DFT results

crystal  symmetry  case  lab value  functional  cell volume per atom [Å³/atom]
sodium dihydrogen orthophosphate (NaH2PO4)  Fdd2  -  NaH2PO4 (P21/c): volume 10.36 Å³/atom (30 K, diffraction)  hybrid DFT (HSE06)  10.2
MgY2SiO6  R-3  -  -  DFT (PBEsol)  10.2
CoAgAu5  R3m  -  -  EAM (force field)  16.1
C3S8  P-1  at 6 GPa  C3S8 (P-1) at ambient pressure: volume 20.98 Å³/atom (diffraction)  optPBE-vdW  17.0
Sr3Ta2TiO9  P-3m1  -  -  hybrid DFT (HSE06)  12.7
MgNiSn2O6  R3  -  -  DFT (PBEsol)  11.2
La2Ru3CoGa4  P-4m2  -  -  hybrid DFT (HSE06)  18.5
Re3Pt12Cu  P4/mmm  -  -  DFT (PBEsol)  14.7